Calculated properties

Compound  Space group  System  observed  Functional  Atomic volume [Å3/atom]
Pd2IrSb  Fm-3m  -  -  DFT-r2SCAN  16.2
silver selenide (Ag<sub>2</sub>Se)  Fd-3m  -  Ag2Se (P212121): volume = 19.80 Å³/atom (diffraction)  DFT-PBE  62.2
Mn<sub>2</sub>PdPt  P4/mmm  -  -  DFT-PBE  14.6
Ca2CoOsO6  R-3  -  -  r2SCAN+rVV10  11.3
Na<sub>3</sub>AsF<sub>6</sub>  Aem2  -  -  DFT-r2SCAN  14.2
NpPd<sub>2</sub>Si<sub>2</sub>  I4/mmm  -  -  DFT-r2SCAN  17.4
lutetium oxide (Lu<sub>2</sub>O<sub>3</sub>)  Pbcn  -  Lu2O3 (I213): volume = 13.94 Å³/atom (diffraction)  DFT-PBE  13.5
SrCeF<sub>6</sub>  P2<sub>1</sub>/m  spin-paired calculation  -  DFT-r2SCAN  13.8
Pb<sub>2</sub>OI<sub>2</sub>  Ibam  -  -  r2SCAN+rVV10  31.7
SrAu<sub>2</sub>Ge<sub>2</sub>  I4/mmm  -  volume = 21.05 Å³/atom (diffraction)  DFT-r2SCAN  21.4
SrBiO<sub>2</sub>Cl  Cmcm  -  -  r2SCAN+rVV10  19.6
yttrium ruthenate (Y<sub>2</sub>Ru<sub>2</sub>O<sub>7</sub>)  Fd-3m  -  -  DFT-r2SCAN  11.9
CaMg<sub>3</sub>Zn<sub>2</sub>P<sub>4</sub>  P-3m1  -  -  DFT-r2SCAN  19.3
ordered Ba<sub>0.5</sub>Sr<sub>0.5</sub>S<sub>2</sub>  C2/m  -  -  r2SCAN+rVV10  27.9
CrWCl<sub>6</sub>  P-31m  -  -  r2SCAN+U+rVV10  25.0
indium fluoride (InF<sub>3</sub>)  R-3c  -  volume = 15.19 Å³/atom (diffraction)  r2SCAN+rVV10  14.0